DFT results

Compound  Space group  Case  Method  Remark  Result
BaMg$_{3}$CrO$_{12}$P$_{2}$  P-3  -  r2SCAN+rVV10  -  net moment 0.0 μB per atom
Cu2ZnTiO4  C2/m  -  r2SCAN  -  volume 12 Å³ per atom
ScNi2Al  Fm-3m  (331) surface, no spin  r2SCAN  -  surface energy 1.8 J/m²
zinc hydroxide fluoride (Zn(OH)F)  Pnma  -  r2SCAN  -  hole self-trapping energy 0.52 eV; depth of the self-trapped hole's level 1.69 eV
MgCu$_{2}$GeTe$_{4}$  I-42m  -  HSE06 with spin-orbit coupling  -  calculated band gap 0.7 eV
Sr2BiAlO6  P21/c  -  r2SCAN+rVV10  -  volume 12 Å³ per atom
ScTiSi  P4/nmm  -  r2SCAN  -  volume 18 Å³ per atom
PbCuPd$_{5}$Mn$_{3}$  C2/m  -  r2SCAN  -  shear modulus 49 GPa; Young's modulus 130 GPa
Sn$_{4}$Co$_{7}$Hf$_{4}$  P-43m  -  r2SCAN  -  volume 16 Å³ per atom
InZnAgTe$_{3}$  Cm  H at an interstitial site  r2SCAN+rVV10, against HSE06's band edges  -  defect's deepest level, from the nearer band edge 0.45 eV; defect's donor level, below the conduction-band bottom 0.45 eV; defect's acceptor level, above the valence-band top 0.57 eV; formation energy of interstitial H⁺ at the valence-band top 1.23 eV
Cs7SiAs7S15  P1  -  r2SCAN+rVV10  -  energy of formation -0.8 eV per atom
Mg2Sn3Se8  P2/c  -  r2SCAN+rVV10  -  density 5.26 g/cm³; cohesive energy 3.44 eV/atom
GdKO$_{2}$  R-3m  -  an estimate of Ce³⁺'s light (PBEsol ΔSCF and a learned potential's force constants)  -  estimated Stokes shift of Ce³⁺ 0.23 eV; estimated width of each of Ce³⁺'s two emission bands at 300 K 203 meV
CdLaAsO  R-3m  -  HSE06  -  calculated band gap 1.6 eV
SrHf(BO3)2  R-3  -  HSE06  -  calculated least direct gap 7.15 eV; density 5.22 g/cm³; energy above competing phases -15 meV/atom
ThCeO$_{4}$(10-13) slab  P6$_{3}$mc  -  r2SCAN+rVV10  may be polar  surface energy 1.6 J/m²
Hf$_{10}$Y$_{9}$N$_{20}$  P-1  -  r2SCAN  -  calculated band gap 0.0 eV
Bi$_{2}$La$_{4}$O  I4/mmm  -  r2SCAN+rVV10  -  density 7.90 g/cm³; energy above competing phases 82 meV/atom; cohesive energy 5.16 eV/atom; states at Fermi level 0.64 per eV per atom
Cd15Zn16AlPTe31  Cm  -  r2SCAN  -  shear modulus 19 GPa; Young's modulus 50 GPa
orthorhombic samarium monoaluminate  -  -  r2SCAN  -  electronic permittivity by r2SCAN 4.09
GaCl$_{2}$F  P6$_{3}$/m  -  optB86b-vdW  -  volume 27 Å³ per atom
PdSr$_{2}$HO$_{2}$  Immm  -  r2SCAN+rVV10  -  energy of formation -2.0 eV per atom
RhNiMg$_{2}$  Fm-3m  -  r2SCAN  -  mean energy of a set of vacancies 1.09 eV
ErScNi  Pmc21  -  r2SCAN  -  density 7.36 g/cm³; energy above competing phases 23 meV/atom; states at Fermi level 0.94 per eV per atom
Be$_{7}$H$_{4}$Te$_{5}$  P1  -  r2SCAN+rVV10  -  net moment 0.0 μB per atom
TcSn$_{2}$Zr$_{12}$SiO$_{32}$  P1  -  r2SCAN  -  bulk modulus 187 GPa
Lu6WO12  R-3  -  HSE06  -  calculated band gap 4.3 eV
Al$_{2}$CsSbTe$_{2}$(0 0 1) slab  P4$_{2}$/mmc  -  HSE06, as a correction to r2SCAN+rVV10  -  ionisation energy by HSE06 1.96 eV; electron affinity by HSE06 at the most stable face 0.28 eV
ReW$_{5}$KAsTe$_{7}$  P1  -  r2SCAN  -  volume 26 Å³ per atom
Sr$_{3}$NaSiS$_{3}$  I-43m  neutral missing S atom  r2SCAN  -  change of the net moment by a vacancy 0.00 μB
Ti2VBC2  Cmcm  (111) surface  r2SCAN  -  surface energy 2.2 J/m²
FeNaAs$_{2}$O$_{7}$  C2  -  r2SCAN+U  -  largest atomic moment 4.05 μB; magnetisation 0.00 T; lead of parallel spins over the best other order -18 meV per magnetic atom